DFT results

As measured, unstrained CoIn3 (P42/mnm) has a volume of 20.70 Å³/atom (diffraction). At the PET-OMAD-S (machine-learned potential) level, CoIn₃ [P4₂/mnm] (biaxially strained by -0.75% in the (001) plane) shows an average volume per atom of 20.0 Å³/atom.
At the PET-OMAD-S+D3(BJ) (machine-learned potential) level, HgZnSe₂ [P3m1] (P3m1-type order, 12% pairs of dissimilar atoms) shows an E − E(P3m1 order, 25% unlike pairs) of -0.883 meV atom⁻¹.
According to DFT-PBE, MgSn₄O₅ [R3m] (keeping the MgZn₄O₅ lattice) (remark: doubtful: the gap is so narrow that the bands may be crossed or inverted) has a theoretical smallest valence-to-conduction band gap at the same k-point of 0.323 eV.
According to MACE-MPA-0 (machine-learned potential), FeIrPd₂ [Fm3̄m] has a formation energy from the elements of 0.24 eV/atom.
At the HSE06@PBE level, NaS [P6₃/mmc] (at 6 GPa) shows a theoretical Eg of 2.46 eV.
In experiments on unstrained HfO2 (phase not stated), the smallest direct gap is 5.9 eV. According to DFT-PBEsol, rutile HfO₂ (biaxially strained by +3% in the (001) plane) has a theoretical smallest valence-to-conduction band gap at the same k-point of 3.654 eV.
At the DFT (r2SCAN) level, K₂SrMn₂F₈ [R3̄m] shows a largest atomic spin magnetic moment of 4.540 Bohr magnetons.
According to DFT-PBEsol, 4H-SiC [P63mc] (-2.4% uniaxial strain along [0001], other dimensions held) has a mean nearest-neighbour (NN) spacing of 1.862 Å, a shortest C–neighbor distance in the first coordination shell of 1.860 Å and a largest C–ligand distance in the first coordination shell of 1.877 Å.